Al4LaNb [F-43m], keeping the ScNbAl4 lattice by DFT-r2SCAN → computed bandgap 0.00 eV
In5P4As [Imm2] by DFT-HSE06 → computed bandgap 1.16 eV
aluminium tantalate [C2/m] by DFT-r2SCAN → computed bandgap 4.67 eV
Ag3La4Zn [P4/mmm] by DFT-HSE06 → computed bandgap 0.00 eV
Ti2CoGa [F-43m] by DFT-PBEsol → computed bandgap 0.00 eV
Br2KRb [R-3m] by BEEF-vdW → computed bandgap 4.30 eV
SnSiGe2 [P-4m2] by DFT (LDA) → computed bandgap 0.00 eV
Cl4Li2Pb [C2/m] by DD-RSH-CAM+SOC → computed bandgap 5.48 eV
V2MoRuN2 [C2] by DFT-HSE06 → computed bandgap 0.00 eV
As2Au2Sr [I4/mmm], keeping the SrPd2As2 lattice by HSE12s → computed bandgap 0.00 eV
CaMgSe3Sr [C2/c] by EV93 → computed bandgap 2.75 eV
MoN2Ti [P-6] by r2SCAN+SOC → computed bandgap 0.00 eV
Cu2InGaO4 [C2/m] by DFT (LDA) → computed bandgap 0.45 eV
Ga2Na2Se3Te [C2], keeping the Ag2Ga2Se3Te lattice by SCAN0 → computed bandgap 3.83 eV
HgO3Sr2 [R-3m] by r2SCAN0 → computed bandgap 4.67 eV
HfIn3N4 [Pm-3m], (110)-plane biaxial strain: +1.6%, cell clamped out of plane by TPSS → computed bandgap 0.00 eV
lead(II) metasilicate [Pm-3m] by BLYP → computed bandgap 0.96 eV
Fe2Pt [Cmmm] by DFT-r2SCAN → computed bandgap 0.00 eV
SnTe4Ti [P3m1] by TM → computed bandgap 0.00 eV
BaKSb [P63/mmc] by DFT-r2SCAN → computed bandgap 0.43 eV
La2PtS [R-3m], on the lattice of La2PtSe by DFT-HSE06 → computed bandgap 0.00 eV
Ag3AlZn2 [Cmmm] by DFT-PBEsol → computed bandgap 0.00 eV
BaMo2O8Sr [I-4m2] by DFT-HSE06 → computed bandgap 5.41 eV [lab value: BaMo2O8Sr (alloy, I41/a): band gap 4.71 eV (nanostructure, UV-visible absorption)]
CZn3 [R-3m] by DFT-HSE06 → computed bandgap 0.00 eV